Computed values

Compound	Symmetry	System	Functional	Remark	Result	experiment
rhombohedral CaLi2Na2P2	R-3m, rhombohedral	keeping the Na2Li2SrP2 lattice	DFT-r2SCAN	-	total (electronic + ionic) dielectric constant 16.2	-
orthorhombic Si4CGe3	Amm2, orthorhombic	-	DFT-r2SCAN	-	formation energy per atom 0.24 eV atom⁻¹	-
Ti3S5Se	Cm	on the lattice of Hf3S5Se	r2SCAN+D3(BJ)	without LO-TO splitting	highest Γ-point phonon frequency 334 cm⁻¹	-
cubic Ag3Li	Pm-3m, cubic	-	DFT-HSE06	-	average volume per atom 17.0 A^3/atom	-
cubic YAgMgCa	F-43m, cubic	-	PET-OMat-S (machine-learned potential)	without LO-TO splitting	highest Γ-point phonon frequency 216 cm⁻¹	-
rhombohedral B7P2As3Sb2	R3m, rhombohedral	-	PET-OMAD-S+D3(BJ) (machine-learned potential)	-	min. optical phonon freq. at Γ (imag. as negative) 56.92 cm⁻¹; mean κ_lat (T = 300 K) 135.7 W/m·K; κL (⊥ c, 300 K) 179.7 W/m·K; lattice contribution to the c-axis thermal conductivity at 300 K 47.68 W/m·K; isotropic average of the lattice thermal conductivity tensor at 300 K in the absence of isotopic disorder 147.2 W/m·K	-
tetragonal AgCs2Cl7	I4/mmm, tetragonal	under uniaxial strain of +2.4% in the [001] direction	DFT (LDA)	-	calculated band gap Eg 0.65 eV	-
monoclinic AlGaBSbP2	C2, monoclinic	-	DFT-PBEsol	-	vL (polycrystal) 6.039 km s⁻¹; transverse elastic wave velocity in the polycrystal 3.437 km s⁻¹; Debye temperature from elastic wave velocities 423.7 K	-
Sc2FeCuCo4C2	I4/mmm	at 2 GPa	AM05	-	DOS within ~0.2 eV of EF 0.583 states/eV per atom	-
trigonal InGaAg2O4	P-3m1, trigonal	-	DFT-r2SCAN	-	theoretical density 7.200 g/cc; average nearest-neighbor distance 2.079 Å; unit-cell parameter a 3.134 Å; c 12.59 Å; mean distance between the indium site and the 6 closest atoms 2.147 Å	-
monoclinic Ga2CuLiSe3S	Cm, monoclinic	-	DFT-r2SCAN	-	average volume per atom 21.4 A^3/atom	-
LaInS2	P63/mmc	-	DFT-HSE06	-	effective mass of electrons 0.55 m₀	-
orthorhombic Au4PdCa	Amm2, orthorhombic	-	BEEF-vdW	-	DOS within ~0.4 eV of EF 0.303 states/eV per atom	-
RbInO2	R-3m	-	DFT-PBEsol	-	min. optical phonon freq. at Γ (imag. as negative) 79.19 cm⁻¹; average electronic part of the relative permittivity 4.123; directionally averaged long-wavelength refractive index 2.030; Δn (ne − no) -0.137	-
MgZn5S6	P3m1	-	DD-r2SCANH	-	calculated band gap Eg 4.13 eV	-
Zn4SSe3	I-42m	-	DFT-HSE06	-	calculated lowest direct bandgap 2.616 eV	-
monoclinic HgAg2SiSTe3	Cm, monoclinic	-	PBEsol+D3(BJ)	-	calculated lowest direct bandgap 0.347 eV	-
tetragonal Ru2LuB2	I4/mmm, tetragonal	-	DFT-HSE06	-	DOS within ~0.2 eV of EF 0.210 states/eV per atom	-
rhombohedral HfTaC2	R3m, rhombohedral	-	optB86b-vdW	-	average volume per atom 12.0 A^3/atom	-
orthorhombic Al3PtNb2	Cmmm, orthorhombic	ε_biax = +2% in the (001) plane, all other strains zero	r2SCAN+rVV10	-	DOS within ~0.2 eV of EF 0.379 states/eV per atom	-
rhombohedral GaNaO2	R-3m, rhombohedral	under biaxial strain of +2% in the (0001) plane	PET-OMat-S (machine-learned potential)	without LO-TO splitting	highest Γ-point phonon frequency 519 cm⁻¹	-
tetragonal Ag4IClBr2	I-4, tetragonal	-	WC	-	average volume per atom 29.3 A^3/atom	-
corundum-type Ga2O3	-	-	G0W0+BSE	-	real part of the complex refractive index at 589 nm with excitonic effects 1.994	Ga2O3 (R-3c): refractive index = 2.01 (film, 269 nm, at 633 nm, spectroscopic ellipsometry)
BaTiAs2	P63/mmc	+3.6% biaxial strain in the (0001) plane, other dimensions held	vdW-DF3-opt2	-	DOS within ~0.2 eV of EF 0.337 states/eV per atom	-